ordered AlP0.5As0.5 (I-42d) by GFN1-xTB (tight binding) => G_H 33.82 GPa, E_VRH 87.18 GPa, stiffness matrix element C11 98.26 GPa, stiffness matrix element C12 53.68 GPa, stiffness matrix element C13 54.60 GPa, stiffness matrix element C33 96.89 GPa
Cu3Sn (Pm-3m) by PET-OMAD-S (machine-learned potential) => G_H 34.53 GPa, E_VRH 94.00 GPa, stiffness matrix element C11 154.1 GPa, stiffness matrix element C12 92.36 GPa, stiffness matrix element C44 37.21 GPa, ν_VRH 0.361; vs experimental value: Cu3Sn (Cmcm): Young's modulus 123.2 GPa (by the pulse-echo method); Cu3Sn (Pmmn): shear modulus 41.69 GPa (293 K, from Young's modulus and Poisson's ratio measured in compression), Poisson's ratio 0.32 (ultrasonic pulse-echo)
In2AlPAs2 (I-4m2) by SevenNet-0 (machine-learned potential) => G_H 25.45 GPa, E_VRH 66.56 GPa, stiffness matrix element C11 96.46 GPa, stiffness matrix element C12 34.41 GPa, stiffness matrix element C13 43.97 GPa, stiffness matrix element C33 81.92 GPa
ilmenite-type zinc metasilicate (R-3) by PBEsol => G_H 68.85 GPa, E_VRH 185.9 GPa, stiffness matrix element C11 431.5 GPa, stiffness matrix element C12 163.1 GPa, stiffness matrix element C13 99.76 GPa
2H delafossite silver aluminate by PBEsol => G_H 64.18 GPa, E_VRH 171.2 GPa, stiffness matrix element C11 303.2 GPa, stiffness matrix element C12 86.02 GPa, stiffness matrix element C13 73.59 GPa
ordered BeTe0.5Se0.5 (P-4m2) by PET-OMAD-S (machine-learned potential) => G_H 42.48 GPa, E_VRH 105.2 GPa, frequency of the highest optical mode at Γ in the computed cell 582.9 1/cm, mixing energy relative to BeTe and BeSe in the F-43m structure 38.62 meV per atom, ν_VRH 0.238, polycrystalline longitudinal sound velocity 5.073 km s⁻¹
rock-salt strontium sulfide by PBEsol => G_H 34.65 GPa, E_VRH 85.44 GPa, stiffness matrix element C11 122.9 GPa, stiffness matrix element C12 18.56 GPa, stiffness matrix element C44 26.20 GPa, frequency of the highest optical mode at Γ in the computed cell 217.4 1/cm
zinc-blende beryllium selenide by PET-OMAD-S (machine-learned potential) => G_H 51.32 GPa, E_VRH 125.6 GPa, stiffness matrix element C11 124.0 GPa, stiffness matrix element C12 51.49 GPa, stiffness matrix element C44 64.80 GPa, ν_VRH 0.223
O3-NaRhO2 by PBEsol => G_H 69.66 GPa, E_VRH 177.2 GPa, stiffness matrix element C11 282.0 GPa, stiffness matrix element C12 92.12 GPa, stiffness matrix element C13 74.87 GPa
ilmenite-type magnesium metagermanate by PBEsol => G_H 99.77 GPa, E_VRH 252.2 GPa, stiffness matrix element C11 357.0 GPa, stiffness matrix element C12 138.1 GPa, stiffness matrix element C13 84.37 GPa, stiffness matrix element C33 291.8 GPa
half-Heusler LuPdSb (F-43m) by PET-OMat-S (machine-learned potential) => G_H 46.80 GPa, E_VRH 120.0 GPa, stiffness matrix element C11 144.7 GPa, stiffness matrix element C12 65.46 GPa, stiffness matrix element C44 52.30 GPa, ν_VRH 0.282
clausthalite (lead selenide), at 6 GPa by PBE => G_H 32.69 GPa, E_VRH 85.13 GPa, stiffness matrix element C11 181.6 GPa, stiffness matrix element C12 16.80 GPa, stiffness matrix element C44 15.58 GPa, ν_VRH 0.302; vs experimental value: PbSe (Fm-3m) at ambient pressure: shear modulus 25.3 GPa (300 K, ultrasonic pulse-echo), Young's modulus 64.3 GPa (polycrystal, PECS sintered, resonant ultrasound spectroscopy), Poisson's ratio 0.27 (polycrystal, PECS sintered); PbSe (cubic, Fm-3m) at ambient pressure: C11 117.8 GPa (single crystal, 298 K), C44 16 GPa; PbSe (rock salt, Fm-3m) at ambient pressure: C12 19.8 GPa (195.8 K)
ordered Na0.25Li1.75Se (P-43m) by PET-OMat-S (machine-learned potential) => G_H 21.48 GPa, E_VRH 52.56 GPa, frequency of the highest optical mode at Γ in the computed cell 416.3 1/cm, mixing energy relative to Li2Se and Na2Se in the Fm-3m structure 25.52 meV per atom, ν_VRH 0.223, polycrystalline longitudinal sound velocity 4.650 km s⁻¹
ordered Cs0.25K0.75Br (Pm-3m) by PBE => G_H 6.60 GPa, E_VRH 16.86 GPa, frequency of the highest optical mode at Γ in the computed cell 111.0 1/cm, mixing energy relative to KBr and CsBr in the Fm-3m structure 28.95 meV per atom, ν_VRH 0.277, polycrystalline longitudinal sound velocity 2.740 km s⁻¹
barium-I by PET-OMAD-S (machine-learned potential) => G_H 5.26 GPa, E_VRH 12.58 GPa, stiffness matrix element C11 13.08 GPa, stiffness matrix element C12 3.79 GPa, stiffness matrix element C44 5.72 GPa, ν_VRH 0.196; vs experimental value: shear modulus 4.86 GPa (bcc, 298 K, annealed), Young's modulus 12.7 GPa (bcc), C11 12.6 GPa (single crystal), C12 8 GPa (single crystal), C44 9.5 GPa (300 K, inelastic neutron scattering), Poisson's ratio 0.28 (bcc, polycrystal, derived from measured elastic moduli)
CaB6 (calcium hexaboride) (Pm-3m) by PET-OMAD-S (machine-learned potential) => G_H 73.48 GPa, E_VRH 188.0 GPa, stiffness matrix element C11 404.0 GPa, stiffness matrix element C12 10.96 GPa, stiffness matrix element C44 32.54 GPa, ν_VRH 0.279; vs experimental value: Young's modulus 451.11 GPa (293 K)
WRuGe2 (Fm-3m) by PET-MAD-S 1.6 (machine-learned potential) => G_H 68.47 GPa, E_VRH 184.0 GPa, stiffness matrix element C11 275.5 GPa, stiffness matrix element C12 156.1 GPa, stiffness matrix element C44 75.04 GPa, ν_VRH 0.344
NbV2B6 (R-3m) by PET-OMAD-S (machine-learned potential) => G_H 201.7 GPa, E_VRH 478.1 GPa, frequency of the highest optical mode at Γ in the computed cell 935.3 1/cm, mixing energy relative to NbB2 and VB2 in the P6/mmm structure 34.55 meV per atom, ν_VRH 0.185, polycrystalline longitudinal sound velocity 9.457 km s⁻¹
SiC (silicon carbide) (Imm2) by PBEsol => G_H 130.6 GPa, E_VRH 319.0 GPa, ν_VRH 0.222, polycrystalline longitudinal sound velocity 11.11 km s⁻¹, speed of sound (shear waves, polycrystal) 6.646 km s⁻¹, Debye temperature from elastic constants 976.9 K; vs experimental value: SiC (3C, F-43m): Debye temperature 1200 K; SiC (phase not stated): shear modulus 168 GPa (298 K), longitudinal speed of sound 12.5 km/s (macroscopically isotropic), transverse speed of sound 7485 m/s (ceramic); SiC (α (mainly 6H), P63mc): Poisson's ratio 0.16 (ceramic, pressureless sintered with B, residual graphite, density 3.163 g/cm3, ultrasonic wave speeds); SiC (α, P63mc): Young's modulus 450 GPa (pressureless-sintered dense commercial ceramic)
rock-salt scandium antimonide, at 4.5 GPa by PET-OMAD-S (machine-learned potential) => G_H 38.93 GPa, E_VRH 101.4 GPa, stiffness matrix element C11 213.3 GPa, stiffness matrix element C12 21.84 GPa, stiffness matrix element C44 19.11 GPa, ν_VRH 0.303
Rh (rhodium) (Fm-3m), at 15 GPa by PET-OMAD-S (machine-learned potential) => G_H 216.1 GPa, E_VRH 546.0 GPa, stiffness matrix element C11 609.2 GPa, stiffness matrix element C12 272.0 GPa, stiffness matrix element C44 255.1 GPa, ν_VRH 0.263; vs experimental value: Rh (Fm-3m) at ambient pressure: shear modulus 154.2 GPa (single crystal, Voigt average of elastic constants measured at room temperature), C11 413 GPa (single crystal), C12 194 GPa (single crystal); Rh (fcc, Fm-3m) at ambient pressure: Young's modulus 379 GPa, C44 184 GPa (300 K), Poisson's ratio 0.26
cubic BAs (F-43m) by PBEsol => G_H 128.0 GPa, E_VRH 294.7 GPa, stiffness matrix element C11 277.0 GPa, stiffness matrix element C12 72.88 GPa, stiffness matrix element C44 148.8 GPa; vs experimental value: shear modulus 128 GPa (zinc blende, single crystal, from measured elastic constants), Young's modulus 388 GPa (cubic, single crystal), C11 285 GPa (cubic, single crystal, 298 K), C12 79.5 GPa (zinc blende, single crystal, from C11 and literature bulk modulus), C44 149 GPa (cubic, single crystal, 298 K)
trigonal magnesium antimonide by PBEsol => G_H 19.26 GPa, E_VRH 50.60 GPa, stiffness matrix element C11 75.87 GPa, stiffness matrix element C12 39.57 GPa, stiffness matrix element C13 24.06 GPa, stiffness matrix element C33 81.61 GPa; vs experimental value: shear modulus 15.7 GPa (resonant ultrasound spectroscopy), Young's modulus 41 GPa (approximate value)
LiF (lithium fluoride) (Fm-3m) by PBE => G_H 46.77 GPa, E_VRH 113.9 GPa, stiffness matrix element C11 110.0 GPa, stiffness matrix element C12 46.06 GPa, stiffness matrix element C44 60.39 GPa; vs experimental value: shear modulus 48.8 GPa, Young's modulus 91 GPa, C11 112 GPa (293 K), C12 42 GPa (single crystal, 300 K), C44 62.8 GPa (cubic, single crystal, 298 K)
B1 rubidium chloride by LDA => G_H 9.77 GPa, E_VRH 25.53 GPa, stiffness matrix element C11 53.90 GPa, stiffness matrix element C12 5.95 GPa, stiffness matrix element C44 4.81 GPa, ν_VRH 0.306; vs experimental value: shear modulus 7.4 GPa (polycrystal, 298 K), Young's modulus 19 GPa (polycrystal, 298 K), C11 36.34 GPa (NaCl structure, single crystal, 298 K, adiabatic, ultrasonic), C12 6.12 GPa (cubic, single crystal, 300 K), C44 4.78 GPa (300 K), Poisson's ratio 0.3 (polycrystal, 298 K)
MgHg2S3 (I-4m2) by PET-OMAD-S (machine-learned potential) => G_H 15.51 GPa, E_VRH 42.68 GPa, stiffness matrix element C11 84.99 GPa, stiffness matrix element C12 37.83 GPa, stiffness matrix element C13 51.54 GPa, stiffness matrix element C33 64.33 GPa
elpasolite cesium sodium yttrium chloride by PBEsol => G_H 11.41 GPa, E_VRH 28.94 GPa, stiffness matrix element C11 42.85 GPa, stiffness matrix element C12 9.81 GPa, stiffness matrix element C44 8.87 GPa
wurtzite ZnS (P63mc), +0.75% biaxial strain in the (0001) plane by PBEsol => G_H 33.78 GPa, E_VRH 88.21 GPa, stiffness matrix element C11 122.6 GPa, stiffness matrix element C12 56.47 GPa, stiffness matrix element C13 44.29 GPa; vs experimental value: unstrained ZnS (P63mc): shear modulus 33.3 GPa (single crystal), Young's modulus 87.3 GPa (single crystal), C11 131.2 GPa, C12 59 GPa (single crystal, ultrasonic); unstrained ZnS (wurtzite (2H), P63mc): C13 45 GPa (single crystal, 298 K)
diamond cubic silicon (Fd-3m) by PET-OMAD-S (machine-learned potential) => G_H 50.73 GPa, E_VRH 127.6 GPa, stiffness matrix element C11 137.4 GPa, stiffness matrix element C12 63.01 GPa, stiffness matrix element C44 62.44 GPa, frequency of the highest optical mode at Γ in the computed cell 506.0 1/cm; vs experimental value: shear modulus 68.9 GPa, Young's modulus 169 GPa (along cantilever length), C11 165.7 GPa (diamond cubic, single crystal, 300 K, picosecond acoustics phonon imaging), C12 64 GPa (single crystal, 300 K), C44 79.6 GPa (single crystal, 298 K, adiabatic)
YVO4 (I41/amd) by PBEsol => G_H 50.70 GPa, E_VRH 135.5 GPa, stiffness matrix element C11 248.1 GPa, stiffness matrix element C12 50.62 GPa, stiffness matrix element C13 87.24 GPa; vs experimental value: Young's modulus 133 GPa, C11 244.5 GPa (zircon, 300 K, ultrasonic), C12 48.9 GPa, C13 81.2 GPa
β-cristobalite SiO2 (I-42d) by PBEsol => G_H 28.97 GPa, E_VRH 61.29 GPa, stiffness matrix element C11 82.81 GPa, stiffness matrix element C12 -39.12 GPa, stiffness matrix element C13 14.09 GPa; vs experimental value: SiO2 (P3221): shear modulus 44.1 GPa (single crystal, Hill average of measured single-crystal constants); SiO2 (amorphous, silica glass): Young's modulus 69 GPa (fibre)
minrecordite (CaZnC2O6) by PET-OMAD-S (machine-learned potential) => G_H 38.03 GPa, E_VRH 100.9 GPa, stiffness matrix element C11 188.4 GPa, stiffness matrix element C12 86.40 GPa, stiffness matrix element C13 66.15 GPa, stiffness matrix element C33 107.5 GPa